DFT results

## BaLaO2I [I4mm]
r²SCAN results
V/N: 26.0 Å^3/atom

## Y5Co2Pt [Fmmm], iron-for-cobalt substitution (Fe_Co), substitution level 1/8
r²SCAN results
N(E) within ~0.4 eV of E_F: 0.849 states/eV per atom

## YCuMo2O8 [P-1]
evGW0@r2SCAN results
remark: doubtful: the cell's symmetry or starting geometry may have kept it from a lower structure
energy at which optical absorption first reaches 10 per micrometre: 2.410 eV
reflectance R at λ = 589 nm: 24.26 %
n(589 nm): 2.935
k at 589 nm: 0.122

## CoCu3Al [I4mm], (110) surface plane, 5.6 Å thick
HSE results
calculated electronic band gap: 0.00 eV

## Y6P2SbAs3 [Cm]
r²SCAN results
E_f: -1.76 eV/atom

## Mg2Si [Fm-3m], (311) surface plane, 22.9 Å thick
HSE12s results
calculated electronic band gap: 0.35 eV
observed: bulk Mg2Si (Fm-3m): band gap 0.78 eV (optical indirect gap)

## rock-salt PuTe, (110) surface plane, 8.7 Å thick
GGA-PBEsol results
N(E) within ~0.2 eV of E_F: 4.361 states/eV per atom
spin polarisation in the vicinity of the Fermi level: 95.82 %
largest local magnetic moment (spin contribution): 5.382 Bohr magnetons

## CsAuTe2Se [C2/c]
TPSS results
CBM effective mass: 0.90 m₀

## In4Al2P3Sb3 [Cm]
r²SCAN results
V/N: 28.3 Å^3/atom

## TiSn3S8 [P3m1], iodine-for-sulfur substitution (I_S) (site 7 of 8), substitution level 1/24
rVV10 results
energy of substitution: 0.35 eV

## YBi3C6N12 [R3]
GGA-PBEsol results
remark: doubtful
hole effective mass (harmonic mean over directions): 2.434 m₀

## Ba2LaSbO6 [C2/m]
r²SCAN results
lattice parameter a: 10.55 Å
unit cell dimension b: 6.094 Å
lattice parameter c: 6.152 Å

## BeZnSe2 [Cm], neutral vacancy on the beryllium sublattice (V_Be) (site 2 of 2), cell size N_atoms = 32
r²SCAN results
remark: doubtful: the moment doesn't fit the electron count, so bands are partly filled on this k-mesh
total spin magnetic moment of the cell: 1.182 Bohr magnetons
largest local magnetic moment (spin contribution): 0.223 Bohr magnetons

## Rb2AcLaS4 [P2/m], P substituting for S (next to 2 Ac, 1 La and 3 Rb), 1 in 16
optB88-vdW results
total spin magnetic moment of the cell: 0.999 Bohr magnetons

## Ta4ZnGaC2 [P-6m2], tin-for-gallium substitution (Sn_Ga), substitution level 1/4
LDA results
N(E) within ~0.4 eV of E_F: 0.392 states/eV per atom

## NaCuZnSnS4 [I-4]
LDA results
isotropic aggregate V_S: 2.123 km s⁻¹
Debye temperature Θ_D from the average sound velocity: 257.7 K

## InPd4Sb3 [Imm2], (010) surface plane, 11.2 Å thick
PET-MAD-S 1.6 (machine-learned potential) results
surface energy σ: 1.01 J/m^2

## ScIn3Al4N8 [C2], neutral vacancy on the indium sublattice (V_In) (site 1 of 2), cell size N_atoms = 32
DD-r2SCANH results
remark: doubtful: the cell, or its vacuum, may be too small for this result
calculated max. energy gap near E_F: 2.397 eV
calculated gap between the highest occupied and lowest unoccupied levels: 2.397 eV
total spin magnetic moment of the cell: 1 Bohr magnetons
largest local magnetic moment (spin contribution): 0.687 Bohr magnetons

## Hf2Zr2SO5 [P1]
MACE-MPA-0 (machine-learned potential) results
Debye temperature Θ_D from the average sound velocity: 358.8 K

## Ga6Se5S [Cm]
HISS results
calculated smallest valence-to-conduction band gap at the same k-point: 2.352 eV
hole effective mass (harmonic mean over directions): 0.361 m₀

## SrCaMgP2, (110) film, about 8 Å thick (on the ordered crystal's own axes), with Hg for the outermost Ca
MGGAC results
VBM depth below vacuum: 4.12 eV

## wolframite-type MgWO4, rhenium-for-magnesium substitution (Re_Mg), substitution level 1/4
mTASK results
total spin magnetic moment of the cell: 1.002 Bohr magnetons
largest local magnetic moment (spin contribution): 1.962 Bohr magnetons

## AgZnGa [P3m1], (11-20) surface plane, 5.8 Å thick
GGA-PBEsol results
remark: doubtful
work function: 4.14 eV

## La2ZnVO6 [R-3], (11-20) surface plane, 8.4 Å thick
HSE results
CBM depth below vacuum: 2.68 eV

## WZ InAs, copper-for-indium substitution (Cu_In), substitution level 1/18
r²SCAN results
remark: doubtful
energy of substitution: 1.88 eV

## CaAgGe2 [Pnma]
r²SCAN results
N(E) within ~0.4 eV of E_F: 0.240 states/eV per atom

## thortveitite (Sc2Si2O7) [C2/m], lithium-for-scandium substitution (Li_Sc), substitution level 1/8
vdW-DF-cx results
calculated max. energy gap near E_F: 3.883 eV
calculated gap between the highest occupied and lowest unoccupied levels: 0.260 eV

## HfPt2Cu [I4/mmm]
PET-MAD-S 1.6 (machine-learned potential) results
E_f: -0.93 eV/atom

## Ca2Al2O5 [Ima2], Rh substituting for Al (4-fold site), 1 in 8
ωB97X results
calculated gap between the highest occupied and lowest unoccupied levels: 7.423 eV
total spin magnetic moment of the cell: 2 Bohr magnetons
largest local magnetic moment (spin contribution): 1.387 Bohr magnetons

## Mg2SnZnO4 [Pmm2], Cu substituting for Zn, 1 in 4
r2SCAN+D3(BJ) results
total spin magnetic moment of the cell: 1 Bohr magnetons
largest local magnetic moment (spin contribution): 0.515 Bohr magnetons

## ZrNb3N4 [P-6m2], neutral vacancy on the nitrogen sublattice (V_N) (next to 6 Nb), supercell size: 32 atoms, reference: pure elements
r2SCAN+SOC results
defect formation enthalpy ΔH_f: 3.33 eV

## BaCu2Sb2 [P4/nmm], neutral vacancy on the antimony sublattice (V_Sb) (4-fold site), cell size N_atoms = 30
optB88-vdW results
N(E) within ~0.4 eV of E_F: 0.324 states/eV per atom